{"compound": "MoIrO6", "space_group": "P4/mmm", "system": "at 20 GPa", "method": "optB88-vdW", "calculated band gap [eV]": 0.0}
{"compound": "Ga5InN6", "space_group": "C2/m, no. 12", "method": "PBEsol", "mean distance from the Ga site to its 6 nearest neighbours [Å]": 2.139}
{"compound": "tetragonal Cu2HgI4", "method": "r2SCAN", "calculated smallest direct gap [eV]": 0.880, "observed": "Cu2HgI4 (I-42m): band gap = 1.96 eV (film, optical measurement)"}
{"compound": "Cu2O4SnZn", "space_group": "P4mm, no. 99", "system": "under 4.5 GPa pressure", "method": "LDA", "density of states within about 0.2 eV of the Fermi level [states/eV per atom]": 0.294}
{"compound": "WMo3S4Se4", "space_group": "Pm", "system": "+2% biaxial strain in the (001) plane", "method": "GFN1-xTB (tight binding)", "remark": "doubtful: it relaxed to a cell whose proportions differ from the given one's by over 8%", "electron effective mass [electron masses]": 0.83}
{"compound": "I3PbTl", "space_group": "Pm-3m, no. 221", "system": "under 4 GPa pressure", "method": "PBE", "hole mass (harmonic mean over directions) [m_e]": 0.061}
{"compound": "PtSe4Ta", "space_group": "C2/m, no. 12", "system": "under 4 GPa pressure", "method": "LDA", "density of states within about 0.2 eV of the Fermi level [states/eV per atom]": 0.570}
{"compound": "CoLi8O6", "space_group": "P63cm, no. 185", "system": "+2% [0001] uniaxial strain", "method": "CHGNet 0.3.0 (machine-learned potential)", "energy relative to the unstrained cell [meV/atom]": 0.872, "uniaxial stress, positive in tension [GPa]": 1.421}